Simulation summary

| Crystal | Symmetry | System | Functional | Remark | Result | expt. |
|---|---|---|---|---|---|---|
| 4H-Ge | P63/mmc | -2.4% uniaxial strain along [11-20] | GW (G0W0@HSE06) | - | calculated minimum direct energy gap 0.806 eV | - |
| HfZrS2Se2 | C2/m | - | HISS | - | calculated minimum direct energy gap 1.518 eV | - |
| sodium yttrium indium bromide (NaYIn2Br6) | R3 | - | HISS | - | calculated minimum direct energy gap 4.558 eV | - |
| Li2CaMgBr4Cl2 | P1 | -1% [010] uniaxial strain | HSE06 | - | calculated minimum direct energy gap 5.889 eV | - |
| TiSi3C4 | Amm2 | +1.5% [010] uniaxial strain | r2SCAN | - | calculated minimum direct energy gap 1.932 eV | - |
| wurtzite CdSe | P6_3mc | +1% [1-100] uniaxial strain | evGW@r2SCAN | - | calculated minimum direct energy gap 1.627 eV | unstrained CdSe (α, P63mc): band gap = 1.74 eV (298 K) |
| CdPb5Se3Te3 | P3m1 | - | PBEsol | doubtful: the gap is so narrow that the bands may be crossed or inverted | calculated minimum direct energy gap 0.732 eV | - |
| Pb3GeSe4 | P4/mmm | same cell size and shape as Pb3SnSe4 | r2SCAN | - | calculated minimum direct energy gap 0.552 eV | - |
| KBC | P63/mmc | - | r2SCAN | - | calculated minimum direct energy gap 1.141 eV | - |
| In2O3 | C2/m | +3% uniaxial strain along [100], other dimensions held | r2SCAN | - | calculated minimum direct energy gap 1.204 eV | unstrained In2O3 (cubic, Ia-3): band gap = 2.8 eV (direct) |
| CuAu-ordered GaAlN2 | P-4m2 | - | r2SCAN+D3(BJ) | - | calculated minimum direct energy gap 3.431 eV | - |
| lanthanum thallium sulfide (LaTlS2) | R-3m | - | HSE06 | - | calculated minimum direct energy gap 3.262 eV; directionally averaged hole effective mass (harmonic mean) 0.379 mₑ | - |
| GeSi5C6 | Pmm2 | - | WC | - | calculated minimum direct energy gap 1.276 eV | - |
| In2IClBr4 | P1 | - | r2SCANh+SOC | - | calculated minimum direct energy gap 3.331 eV | - |
| scandium aluminum nitride (ScAlN2) | Pmc2_1 | ε = +1.5% along [010], all other strain components zero | WC | - | calculated minimum direct energy gap 2.164 eV | - |
| GaSiO3 | P-31m | under +1.5% shear between [0001] and [11-20] | DSH | - | calculated minimum direct energy gap 6.993 eV | - |
| Fr2CuAgTiSe4 | C222 | - | PBEsol | - | calculated minimum direct energy gap 1.759 eV | - |
| cadmium mercury zinc selenide (CdHg3Zn4Se8) | P3m1 | - | HSE06 | - | calculated minimum direct energy gap 0.691 eV | - |
| scheelite-type LuVO4 | I4_1/a | - | HSE06 | - | calculated minimum direct energy gap 4.135 eV | LuVO4 (I41/amd): band gap = 3.87 eV (luminescence excitation spectra) |
| Ge2STe | Cm | (100)-plane biaxial strain: +1.5%, cell clamped out of plane | LDA (VWN) | - | calculated minimum direct energy gap 0.485 eV | - |
| beta-HfMo2O8 | C2/c | - | HSE06 | - | calculated minimum direct energy gap 4.557 eV | - |
| intermetallic Sr2Sn | Fm-3m | - | HSE06 | - | calculated minimum direct energy gap 0.917 eV | - |
| calcium scandium tantalum oxide (Ca2ScTaO6) | I4/m | - | HSE06 | - | calculated minimum direct energy gap 5.265 eV | - |
| GaAl2As2Sb | I-4m2 | +1.5% [100] uniaxial strain | DD-r2SCANH | - | calculated minimum direct energy gap 1.659 eV | - |
| GaB2N2P | I-4m2 | at 9 GPa | r2SCAN | - | calculated minimum direct energy gap 1.174 eV | - |
| Li4NI | R-3m | - | HSE06 | - | calculated minimum direct energy gap 2.921 eV | - |
| Rb2CdF2I2 | I4/mmm | - | B3LYP+SOC | doubtful: it relaxed to a cell whose proportions differ from the given one's by over 8% | calculated minimum direct energy gap 3.773 eV; C11 27.77 GPa; C12 18.68 GPa; C13 0.19 GPa; C33 -0.11 GPa; C44 0.25 GPa | - |
| GaCl | C2/m | - | HSE06+D3 | - | calculated minimum direct energy gap 1.466 eV | - |
| CuBC4N4 | P-43m | -4.5% [001] uniaxial strain | HSE06 | - | calculated minimum direct energy gap 4.878 eV; E_strained − E_unstrained 1.501 meV/atom; stress along the uniaxial loading direction (positive for tension) -0.660 GPa | - |
| Al3PSb2 | I-4m2 | (110) biaxial strain, ε = -0.5% | HSE06 | - | calculated minimum direct energy gap 1.457 eV | - |
| K3TaSe3S | Cm | - | HSE06 | - | calculated minimum direct energy gap 3.624 eV | - |
| Al4As3Sb | P-4m2 | - | r2SCAN+SOC | - | calculated minimum direct energy gap 1.230 eV | - |